Simulation summary

Na₂CoGeO₄ (space group Pmn2₁), -1% biaxial strain in the (100) plane by DFT-PBEsol → largest atomic spin magnetic moment 2.487 μB, strain energy Es 1.397 meV per atom, average of the two in-plane principal stresses (tension taken as positive) -1.485 GPa; vs experiment: unstrained Na2CoGeO4 (phase not stated): ordered moment 3 μB (for Co, 1.2 K)
EuIr3Ge7 (space group R-3c) by PBE+U → largest atomic spin magnetic moment 6.670 μB
La₂FeAlO₆ (space group P4/mmm) by DFT-PBE (remark: doubtful) → largest atomic spin magnetic moment 2.181 μB
Ba₃Mn₂O₈ (space group R3̄m) by PBEsol+U → largest atomic spin magnetic moment 1.872 μB
Zn₂CrFeO₅ (space group P6₃/mmc) by DFT-r2SCAN → largest atomic spin magnetic moment 4.130 μB
AgNiTaO₄ (space group P4₃22) by PBE+U → largest atomic spin magnetic moment 1.800 μB
gamma-Ni, spins alternating (111) planes by optB88-vdW → largest atomic spin magnetic moment 0.012 μB; vs experiment: Ni (Fm-3m): ordered moment 0.6 μB (for Ni, reduced to saturation at 0 K)
kieserite-type H₂CoSeO₅, -2% biaxial strain in the (001) plane by DFT-PBE → largest atomic spin magnetic moment 2.595 μB, strain energy Es 3.863 meV per atom, average of the two in-plane principal stresses (tension taken as positive) -2.511 GPa
MgNiTi₂O₆ (space group R3) by vdW-DF-C09 → largest atomic spin magnetic moment 1.500 μB
FeNiTi2O6 (space group R3), +2% biaxial strain in the (0001) plane by DFT-HSE06 → largest atomic spin magnetic moment 3.690 μB
AgCrP₂Se₆, freestanding sheet, +3.6% uniaxial strain in its plane, at right angles to a shortest lattice vector, other dimensions held by DFT-PBEsol → largest atomic spin magnetic moment 2.691 μB, strain energy Es 7.333 meV per atom, in-plane uniaxial stress (+ tensile, − compressive) 1.945 N/m
MnPS3 (space group C2/m), +0.8% biaxial strain in the (001) plane by optB88-vdW → largest atomic spin magnetic moment 4.252 μB, strain energy Es 1.079 meV per atom, average of the two in-plane principal stresses (tension taken as positive) 1.035 GPa; vs experiment: unstrained MnPS3 (monoclinic layered, antiferromagnetic, C2/m): ordered moment 4.43 μB (for Mn, neutron powder diffraction)